Crystal	Symmetry	System	Method	Remark	Calculated energy band gap [eV]	measured
hexagonal tungsten dioxide (WO2)	P63/mmc, hexagonal	-	revPBE	-	1.09	-
Cs2SBr3I3	R3m	-	DFT-HSE06	-	1.68	-
rhombohedral B2NP	R3m, rhombohedral	(11-20) surface plane, 10.2 Å film	revPBE	-	0.00	-
cubic Li2AgSb	F-43m, cubic	-	AM05	doubtful: the gap is so narrow that the bands may be crossed or inverted	0.14	-
VMoN2	P-3m1	-	DFT (LDA)	-	0.00	-
defect chalcopyrite CdAl2Te4	-	-	DFT-PBE	-	1.62	-
Nb2CN	Imm2	(100) surface, 6.0 Å film	DFT-r2SCAN	-	0.00	-
monoclinic In2AlGa2As4Sb	Cm, monoclinic	-	DFT-PBEsol	doubtful: the gap is so narrow that the bands may be crossed or inverted	0.14	-
trigonal Cd2PCl	P3m1, trigonal	(11-20) surface plane, 4.3 Å film	DFT-HSE06	-	2.81	-
LiNO2	Imm2	(100) surface, 9.9 Å film	DFT-PBEsol	-	2.55	-
monoclinic ordered Hf0.5Ti0.5O2	C2/m, monoclinic	(001) surface plane, 7.2 Å film	DFT-PBE	-	3.06	Hf0.5Ti0.5O2 (orthorhombic, Pbcn): optical gap = 3.42 eV (nanostructure, nanocrystalline sputtered film, allowed indirect transition, optical transmission)
ferroelectric orthorhombic hafnia	-	(100) surface plane, 10.5 Å film	DFT-HSE06	doubtful: the cells may differ in a second way, such as a distortion that only some of them made, so their differences needn't come from the stated change	5.63	bulk HfO2 (phase not stated): band gap = 5.6 eV
trigonal lithium indium telluride (LiInTe2)	P3m1, trigonal	(11-20) surface plane, 9.0 Å film	DFT-PBEsol	-	1.09	bulk LiInTe2 (chalcopyrite, I-42d): band gap = 1.46 eV
orthorhombic Al2GaP3	Cmc21, orthorhombic	-	HSE06+D3(BJ)	-	2.47	-
indium (In)	-	(110) film, about 15 Å thick	DFT (LDA)	-	0.00	-
tetragonal ordered PbS0.5Se0.5	P4/mmm, tetragonal	(110) surface plane, 9.0 Å film	DFT-PBE	-	0.66	bulk PbS0.5Se0.5 (alloy, Fm-3m): band gap = 0.33 eV (300 K)
InAl2N3	P3m1	(11-20) surface, 6.5 Å film	HSE06@PBE	-	2.25	-
rhombohedral Sb2SeTe2	R3m, rhombohedral	sheet, 1 layer	r²SCAN+rVV10	-	0.96	bulk Sb2SeTe2 (alloy, R-3m): band gap = 0.24 eV (300 K, infrared transmission)
HfPtGe2	Pmn21	(100) surface, 5.8 Å film	DFT-PBE	-	0.00	-
orthorhombic Cd2HgF6	Immm, orthorhombic	-	HSE06@PBE	-	4.00	-
monoclinic RuRh	C2, monoclinic	-	DFT (LDA)	-	0.00	-
ThCd3	-	(0001) film, about 10 Å thick, with Ag for the outermost Cd	r²SCAN+SOC	-	0.00	-
rock-salt scandium nitride	-	-	DFT-HSE06	-	0.93	band gap = 0.9 eV
ZrTiO4	C2/m	-	WC	-	3.17	ZrTiO4 (alloy, Pbcn): band gap = 3.65 eV (diffuse reflectance at room temperature)